crystal & space group & system & theory & remark & result & experiment \\
\hline
Ge₁₁Si & P1 & point defect V_Ge⁰ (site 7 of 11), simulation box of 24 atoms & DFT-PBE & - & average nearest-neighbor outward relaxation at the defect site -0.165 angstrom; maximum change in position of a host atom 0.345 angstrom & - \\
Ga3AlO6 & Cm & - & RPBE & doubtful: it includes the strain energy of another functional's geometry & formation energy -1.9 eV atom⁻¹ & - \\
trigonal tellurium & P3₂21 & point defect Br_Te, +1% biaxial strain in the (0001) plane, 1/27 doping & PBE+D3(BJ) & - & computed energy gap between occupied and unoccupied states 0.000 eV & - \\
ordered GaTe₀.₅Se₀.₅ & P6̄m2 & point defect As_Se, 12.5% As-doped & PBE+D3(BJ) & doubtful: the moment doesn't fit the electron count, so bands are partly filled on this k-mesh & net spin magnetic moment per cell 0.540 μ_B; maximum local spin moment 0.030 μ_B & - \\
La2NiZnO6 & R-3 & - & AM05 & - & computed largest gap near EF 0.895 eV; computed energy gap between occupied and unoccupied states 0.895 eV & - \\
CdAs & Pbca & (001) surface, 8.2 Å film & PBE+D4 & doubtful: it includes the strain energy of another functional's geometry & specific surface energy 0.6 J/m² & - \\
ordered Sn₀.₂₅Si₀.₇₅ & I4̄2d & - & DFT-PBE & - & DOS near EF (about ±0.4 eV) 0.385 states/eV per atom & - \\
wurtzite cadmium sulphide & - & point defect V_Cd⁰, simulation box of 36 atoms & DFT-PBEsol & doubtful: the moment doesn't fit the electron count, so bands are partly filled on this k-mesh & net spin magnetic moment per cell 1.247 μ_B; maximum local spin moment 0.136 μ_B & - \\
K₄ZnAs₂(112̄0) & R3̄m & 8.5 Å slab & PBEsol+D3(BJ) & - & E_vac − E_CBM 2.0 eV & - \\
CoB (cobalt monoboride) & Pnma & - & DFT-PBEsol & - & unit cell dimension a 5.078 angstrom; lattice parameter b 3.050 angstrom; c lattice constant 3.884 angstrom; crystallographic density Dx 7.702 g/cm^3; mean nearest-neighbour (NN) spacing 1.953 angstrom; shortest nearest-neighbor distance 1.844 angstrom & a = 5.247, b = 3.045, c = 3.954 Å (Guinier powder XRD, on the paper's own axes), density = 7.25 g/cm³ (single crystal, 291 K, specific gravity) \\
CaBe₂Ge₂ & Cmme & point defect Ni_Be (4-fold site), 1/12 substitution & DFT-PBE & - & ΔE_sub -0.5 eV & - \\
NaCl-type lutetium monoselenide(110) & - & 11.9 Å slab & DFT-PBE & - & E_vac − EF 3.3 eV & - \\